At the r2SCAN+D4 level, Bi2Ge3Te6 in Cm shows a ΔH$_{f}$ of -0.10 eV atom⁻¹. In the lab, Bi2Ge3Te6 (R-3m) shows a formation enthalpy of -234 kJ/mol.

At the DFT (PBE) level, NaPd$_{3}$O$_{4}$ in #223 shows a density of 7.18 g/cm³, an E$_{hull}$ (compound itself excluded from the hull) of -51 meV/atom, a cohesion energy of 3.83 eV atom⁻¹ and a density of states at the Fermi level of 0.47 per eV per atom.

At the DFT (PBE) level, lutetium scandate in #161 shows an average volume per atom of 12.8 Å³ per atom.

At the r2SCAN+rVV10 level, tantalum triselenide in #193 shows a ΔH$_{f}$ of -0.53 eV atom⁻¹.

According to r2SCAN+U, Ba$_{2}$CrWO$_{6}$ in #139 has a largest atom-resolved magnetic moment of 3.03 μ_B, a magnetization of 0.00 T and an energy gain of the FM state over the most stable alternative spin configuration of -22 meV per magnetic atom.

At the r2SCAN+rVV10 level, rhenium tetrachloride in #18 shows a density of 4.79 g/cm³, an E$_{hull}$ (compound itself excluded from the hull) of 62 meV/atom and a cohesion energy of 3.48 eV atom⁻¹.

According to r2SCAN meta-GGA, Ta$_{2}$CoNi$_{2}$ in #139 has a density of 13.20 g/cm³, a cohesion energy of 6.25 eV atom⁻¹ and a density of states at the Fermi level of 0.51 per eV per atom.

At the r2SCAN meta-GGA level, silver indium telluride in #122 shows an average volume per atom of 34.1 Å³ per atom. In experiments on it, the volume is 33.02 Å³/atom (diffraction).

At the HSE06 hybrid DFT level, K$_{3}$Au$_{3}$PbPo in #160 shows a calculated E$_{g}$ (direct) of 0.70 eV.

At the r2SCAN meta-GGA level, NaCo(CO3)2 in R-3, no. 148 (no spin) shows an average volume per atom of 9.6 Å³ per atom.

At the r2SCAN meta-GGA level, cubic double perovskite strontium aluminum tantalate shows a density of 6.74 g/cm³, an E$_{hull}$ (compound itself excluded from the hull) of -55 meV/atom and a cohesion energy of 6.59 eV atom⁻¹.

At the r2SCAN meta-GGA level, BaCrRuH$_{6}$ in #9 shows an average volume per atom of 11.4 Å³ per atom.

According to PBE force theorem, mean field, Rb$_{2}$MnCl$_{5}$ in #123 (transition: Néel) has a mean-field Néel temperature from the magnetic force theorem of 421 K.

At the HSE06 hybrid DFT level, MgGa2Se4 in I-4 shows an average volume per atom of 25.9 Å³ per atom.

According to r2SCAN meta-GGA, Ca$_{3}$La$_{3}$Mg$_{2}$As$_{6}$ in #146 has a magnetic moment of 0.00 Bohr magnetons per atom.

According to r2SCAN+U, K$_{12}$Fe$_{24}$O$_{41}$ in #164 has a density of 4.21 g/cm³ and an E$_{hull}$ (compound itself excluded from the hull) of 29 meV/atom.